Calculated properties

LiNbO3-type zinc tin trioxide (space group R3c, No. 161); DFT-r2SCAN; modulus of rigidity (Hill average) 84.24 GPa; Young's modulus (Voigt–Reuss–Hill average) 220.9 GPa; elastic stiffness constant C11 335.2 GPa; elastic stiffness constant C12 156.7 GPa; elastic stiffness constant C13 128.3 GPa; elastic stiffness constant C33 272.3 GPa
La2ScPdO6 (space group C2/m), neutral O vacancy (3-fold site), 30-atom cell; DFT-r2SCAN (remark: doubtful: the average over energy may be far from the value at the Fermi level itself, and can even change the other way); density of states within about 0.4 eV of the Fermi energy 0.179 states/eV per atom
rhombohedral Sn2AsTe (space group R3m, No. 160); DFT-HSE06; computed band gap E_g 0.00 eV
(100) monoclinic Hf5In2 surface (space group C2/m, No. 12), 18.9 Å film; HSE12s; density of states within about 0.2 eV of the Fermi energy 0.666 states/eV per atom
Nb2VAu2 (space group I4/mmm); PET-OMAD-S (machine-learned potential); bulk elastic modulus 186 GPa
Nb2VC2, (001)-oriented slab, about 11 Å thick (on the ordered crystal's own axes); DFT-HSE06; density of states within about 0.2 eV of the Fermi energy 0.457 states/eV per atom
Ca4IrRh2PtSi4 (space group Pm); DFT-PBEsol; atomic volume 19.3 Å³/atom
Au8CuGe2 (space group C2/m), (010) surface, 5.3 Å film; DFT-HSE06; computed band gap E_g 0.00 eV
LiNbO3-type lithium metatantalate, Se-on-O substitution, 1 in 24; DFT-HSE06; unit cell dimension a 5.222 Å; unit-cell parameter c 13.98 Å; mean distance between the dopant and its 4 nearest neighbours 2.438 Å; change in average atomic volume 5.015 %
WSSe (space group Pnnm); mTASK (remark: doubtful); electron effective mass 0.47 mₑ
GaAl3PAs3 (space group Pmm2), In substituting for Ga, 1 in 4; DFT-HSE06; ΔE_sub 0.29 eV
rhombohedral In3GaAl2N6 (space group R3, No. 146), B-on-Ga substitution, 1 in 4; MACE-MPA-0+D3(BJ) (machine-learned potential); ΔE_sub 1.62 eV
SnGe12Si3 (space group P3m1), Al substituting for Si (site 2 of 3), 1 in 9; DFT-r2SCAN; ΔE_sub 0.11 eV
(110) orthorhombic Ni2MoGe3 surface (space group Pmc21, No. 26), 9.8 Å film; DFT-HSE06; computed band gap E_g 0.00 eV
Hf3SSe2Te3 (space group R3), sheet, 1 layer; BEEF-vdW; energy of cleavage 0.21 J/m²
monoclinic ordered Cd0.8Zn0.2Se0.8Te0.2 (space group Cm, No. 8), neutral Te self-interstitial, 30-atom cell; WC; computed maximum gap around the Fermi energy 0.299 eV; computed HOMO-LUMO energy gap ΔE_HL 0.299 eV
monoclinic ordered TiSi0.5Ge1.5 (space group Pm, No. 6); DFT (LDA) (remark: doubtful: the average over energy may be far from the value at the Fermi level itself, and can even change the other way); density of states within about 0.4 eV of the Fermi energy 0.364 states/eV per atom
melilite-type Sr2ZnGe2OS6, N-on-S substitution (next to 1 Ge), 1 in 12; DFT-PBEsol; net spin magnetic moment per cell 0.999 μB; highest spin magnetic moment among all atomic sites 0.460 μB
orthorhombic plumbic oxide (PbO2) (space group Pnma, No. 62), (100) face, 12.2 Å film; DFT-r2SCAN; γ_surf 0.64 J/m²
scheelite-type lutetium vanadate (space group I41/a, No. 88); DFT-HSE06; computed maximum gap around the Fermi energy 4.176 eV; computed HOMO-LUMO energy gap ΔE_HL 4.176 eV [experiment: LuVO4 (I41/amd): band gap = 3.87 eV (luminescence excitation spectra)]
(001) monoclinic Ni2AuCu8 surface (space group C2/m, No. 12), 11.0 Å film; DFT-r2SCAN; γ_surf 2.23 J/m²
(010) orthorhombic CaMg2S3 surface (space group Immm, No. 71), 8.1 Å film; DFT-HSE06; EA 1.73 eV
monoclinic ordered Hg0.2Mg0.4Zn0.4Se0.2Te0.8 (space group Cm, No. 8); DFT-PBEsol; density ρ 5.352 g/cm³; average nearest-neighbor distance 2.641 Å; unit cell dimension a 35.86 Å; length of lattice vector b 4.391 Å; unit-cell parameter c 7.655 Å; angle between the a and c axes of the conventional cell 93.68 °
Zr6Se3S (space group Amm2); r2SCAN+rVV10 (remark: doubtful: it includes the strain energy of another functional's geometry); energy of mixing ΔE_mix (reference states: Zr3Se2 and Zr3S2, both in space group I4/mmm) 9.041 meV/atom